HSE06 run on MgGa [Pm-3m] finished: volume = 19.2 Å³ per atom; vs experimental value: MgGa (I41/a): volume = 19.16 Å³/atom (diffraction)
HSE06 run on tetragonal HfZr3W4N4 [I4mm, tetragonal] (remark: without LO-TO splitting) finished: highest Γ-point phonon frequency = 591 cm-1
HSE06 run on monoclinic ordered Si0.5Ge0.25Sn0.25 [Cm, monoclinic] finished: volume = 25.0 Å³ per atom
r²SCAN run on Rh2O3(II)-type In2O3, +1.5% biaxial strain in the (001) plane finished: lattice parameter a = 8.094 Å, b-axis length = 5.599 Å, unit-cell edge length c = 5.538 Å, mass density = 7.348 g/cm3, ⟨d_NN⟩ = 2.149 Å, minimum distance from O to its nearest neighbors = 2.135 Å; vs experimental value: In2O3 (Pbcn): a = 7.929, b = 5.482, c = 5.59 Å (powder, on the paper's own axes); unstrained In2O3 (cubic, Ia-3): density = 7.18 g/cm³ (298 K)
PBEsol run on trigonal TaTi2SiC4 [P3m1, trigonal] finished: bulk modulus B_0 = 191 GPa
GAM run on Li2TlAsBr6 [R-3] finished: lowest zone-center optical phonon frequency (negative if imaginary) = 11.41 cm-1
optB88-vdW run on tetragonal Sc4RuCo [I422, tetragonal] finished: formation energy = -0.40 eV per atom
HSE06 run on tetragonal MgGa2SiO6 [I4/m, tetragonal] finished: computed minimum vertical band gap = 1.978 eV
r²SCAN run on α-Si3N4, +4.5% biaxial strain in the (11-20) plane finished: total energy per atom referenced to zero strain = 62.37 meV atom⁻¹, average in-plane normal stress (+ tensile, − compressive) = 20.41 GPa
PBEsol run on HfZr3Mo4N4 [I4mm] finished: electronic density of states near the Fermi level (within about 0.4 eV) = 0.440 states/eV per atom, Hill-averaged shear modulus G_H = 149.0 GPa, Young's modulus E in the Hill approximation = 376.6 GPa, elastic stiffness coefficient c11 = 522.1 GPa, elastic stiffness coefficient c12 = 115.8 GPa, elastic stiffness coefficient c13 = 155.2 GPa
rev-vdW-DF2 run on rhombohedral ordered InP0.4Sb0.6 [R3m, rhombohedral] (remark: doubtful: it includes the strain energy of another functional's geometry) finished: formation energy = -0.06 eV per atom
r²SCAN run on Mg4IrPdGe2 [P-6m2] (remark: doubtful) finished: 300 K lattice-scattering resistivity along c = 395.0 uOhm cm
PBEsol run on TlHCl2 [R-3m] finished: formation energy = -0.76 eV per atom
MS-B86bl run on tetragonal RhPdZn2 [P4/mmm, tetragonal] (remark: doubtful) finished: average electron speed at the Fermi level = 7.674 10⁵ m/s
PBEsol run on Ta6W4CuRh [I4/mmm] finished: volume = 16.2 Å³ per atom
LDA run on Li7TaO6 [R3], -1.2% biaxial strain in the (0001) plane finished: volume = 8.8 Å³ per atom
MN12-SX run on orthorhombic Au5Al3 [Cmmm, orthorhombic] finished: electronic density of states near the Fermi level (within about 0.2 eV) = 0.184 states/eV per atom
HLE17 run on cubic ordered V3Ge0.5Si0.5 [Pm-3, cubic] finished: electronic density of states near the Fermi level (within about 0.2 eV) = 1.571 states/eV per atom
r²SCAN run on NbRh2Al3 [P4/mmm], +1% biaxial strain in the (001) plane finished: lattice parameter a = 2.978 Å, unit-cell edge length c = 9.799 Å, mass density = 7.253 g/cm3, ⟨d_NN⟩ = 2.618 Å, minimum distance from Al to its nearest neighbors = 2.567 Å, longest Al–neighbour distance in the first coordination sphere = 2.978 Å
optB88-vdW run on monoclinic Pt5Sn [C2/m, monoclinic] finished: electronic density of states near the Fermi level (within about 0.4 eV) = 0.796 states/eV per atom
LDA run on trigonal Au2AgGa2 [P-3m1, trigonal] finished: volume = 17.8 Å³ per atom
PBEsol run on cubic Ca3InO [Pm-3m, cubic], at 6 GPa finished: electrical resistivity at 300 K = 44.2 uOhm cm
MACE-MPA-0 (machine-learned potential) run on Fe2AsPTe2 [P-1] finished: bulk modulus B_0 = 68 GPa
PBEsol run on hexagonal Ni6Ge2Si [P-62m, hexagonal], +2% biaxial strain in the (0001) plane, other dimensions held finished: ⟨d_NN⟩ = 2.359 Å, minimum distance from Ni to its nearest neighbors = 2.311 Å, longest Ni–neighbour distance in the first coordination sphere = 2.898 Å